formula	space group	system	method	cell volume per atom [Å^3/atom]	experimental value
ordered Mg0.5Zn0.25Cd0.25O	#1	Cm ordering	SevenNet-0 (machine-learned potential)	10.8	-
C4H6N2S2Ge	#59	-	rVV10	13.0	-
SnHgAg2S2Se2	#38	-	r²SCAN	26.3	-
ZnCaGe2O6	#148	-	r²SCAN	12.4	ZnCaGe2O6 (C2/c): volume = 12.01 Å³/atom (298 K, diffraction)
Be2Zn2STe3	Pmm2	at 1 GPa	r²SCAN	22.9	-
Cu5PtCo	#8	-	EAM (force field)	11.7	-
InNi2	#62	-	r²SCAN	13.5	InNi2 (P63/mmc): volume = 12.97 Å³/atom (diffraction)
BiAgSrBa	#216	biaxial ε_∥ = +1%, (111) plane	r²SCAN0	35.3	-